With WC, we obtain for HfMnPd$_6$ (space group P6$_3$/mmc, #194) a D(E) averaged from about 0.4 eV below to about 0.4 eV above E$_F$ of 0.658 states/eV per atom, an electron spin polarization in an energy window around E$_F$ of 11.93 % and a maximum local spin moment of 3.790 Bohr magnetons.

Calculations on a slab model of the (0001) surface of NbAu$_4$ (about 12 Å thick ({111} on the underlying cubic axes), with Hg for the outermost Au) with MGGAC yield a work function φ of 4.3 eV.

Measurements on CuInS2 (I-42d) find a bulk modulus of 75 GPa. With PET-OMat-S+D3(BJ) (machine-learned potential), we obtain for CuAu-type copper indium sulfide an incompressibility of 73 GPa.

With DFT (PBEsol), we obtain for Hf$_5$NbFe$_4$ (110) (space group P4/mmm, #123) (6.6 Å film) a total magnetic moment per atom of 0.1 μB/atom.